{"compound": "Mg2ZnO3", "space_group": "No. 139", "method": "mBJ", "computed smallest direct gap [eV]": 5.554}
{"compound": "Y3AlTe6", "space_group": "No. 148", "system": "at 1 GPa", "method": "HSE06", "computed smallest direct gap [eV]": 1.710}
{"compound": "r-BN", "space_group": "R3m", "measured": "BN (hexagonal (h-BN), P63/mmc): smallest direct gap = 6.4 eV (film, 300 K, photocurrent spectroscopy)", "method": "non-SCC DFTB+LJ (tight binding)", "computed smallest direct gap [eV]": 3.959}
{"compound": "CdHgGe2P3As", "space_group": "No. 1", "method": "HSE06", "computed smallest direct gap [eV]": 0.959}
{"compound": "InB3N2P2", "space_group": "No. 25", "system": "+3% biaxial strain in the (010) plane", "method": "HSEsol", "computed smallest direct gap [eV]": 0.783, "median energy of the optical transitions [eV]": 2.685}
{"compound": "Bi2SbS2", "space_group": "No. 12", "system": "+4.5% biaxial strain in the (001) plane, other dimensions held", "method": "r2SCAN", "computed smallest direct gap [eV]": 0.679}
{"compound": "HfWO5", "space_group": "No. 6", "system": "+2% biaxial strain in the (001) plane", "method": "HSE06@PBE", "computed smallest direct gap [eV]": 3.344}
{"compound": "ZnMg5Se4Te2", "space_group": "No. 156", "method": "r2SCAN", "computed smallest direct gap [eV]": 1.348}
{"compound": "BeCdSnSiP4", "space_group": "No. 82", "method": "HSE06", "computed smallest direct gap [eV]": 2.135}
{"compound": "SrTeF6", "space_group": "No. 12", "method": "HSE12", "computed smallest direct gap [eV]": 6.062}
{"compound": "2H-GaAs", "measured": "GaAs (F-43m): band gap = 1.4 eV (300 K)", "method": "LDA", "computed smallest direct gap [eV]": 0.512}
{"compound": "MgHg2S3", "space_group": "No. 9", "system": "+2.4% uniaxial strain along [010]", "method": "HSE06", "computed smallest direct gap [eV]": 1.569, "energy relative to the unstrained cell [meV/atom]": 2.319, "uniaxial stress, positive in tension [GPa]": 1.266}
{"compound": "SrPdCl6", "space_group": "No. 166", "method": "HSE06+D3", "remark": "doubtful: it relaxed to a cell whose proportions differ from the given one's by over 8%", "computed smallest direct gap [eV]": 2.124}
{"compound": "In2AsPO6", "space_group": "No. 160", "method": "DD-RSH-CAM", "computed smallest direct gap [eV]": 5.023}
{"compound": "Sr2FeCuO4", "space_group": "No. 12", "system": "at 3 GPa", "method": "r2SCAN", "computed smallest direct gap [eV]": 1.119}
{"compound": "CS2", "space_group": "No. 136", "system": "+2.25% biaxial strain in the (001) plane", "method": "HSE06+D3", "computed smallest direct gap [eV]": 4.168}
{"compound": "I2Br", "space_group": "No. 5", "system": "-0.5% uniaxial strain along [100]", "method": "r²SCAN+D3(BJ)", "computed smallest direct gap [eV]": 1.737}
{"compound": "rhombohedral Se", "space_group": "No. 148", "system": "at 4.5 GPa", "measured": "Se (P3221) at ambient pressure: smallest direct gap = 1.95 eV (at an unstated temperature)", "method": "HSE06+D3", "remark": "doubtful: two programs disagree under rev-vdW-DF2", "computed smallest direct gap [eV]": 1.925}
{"compound": "ZrTeSe4", "space_group": "No. 12", "system": "-1.5% biaxial strain in the (100) plane", "method": "GW (G₀W₀@r²SCAN)", "computed smallest direct gap [eV]": 1.037}
{"compound": "CdTiBr6", "space_group": "No. 148", "method": "HSE06", "computed smallest direct gap [eV]": 2.327}
{"compound": "In4BPAs4", "space_group": "No. 44", "method": "HSE06", "computed smallest direct gap [eV]": 0.440}
{"compound": "tetragonal BiOBr", "space_group": "No. 129", "measured": "smallest direct gap = 3.0 eV (293 K, optical absorption)", "method": "vdW-DF-cx", "remark": "doubtful: it relaxed to a cell whose proportions differ from the given one's by over 8%", "computed smallest direct gap [eV]": 2.205}
{"compound": "PdTa2O6", "space_group": "P-421m", "method": "r2SCAN", "remark": "doubtful: the gap is so narrow that the bands may be crossed or inverted", "computed smallest direct gap [eV]": 0.139}
{"compound": "Rb3SbF6", "space_group": "No. 146", "system": "+2% biaxial strain in the (0001) plane, other dimensions held", "method": "HSE06", "computed smallest direct gap [eV]": 5.726, "energy relative to the unstrained cell [meV/atom]": 2.661, "mean in-plane stress, positive in tension [GPa]": 1.165}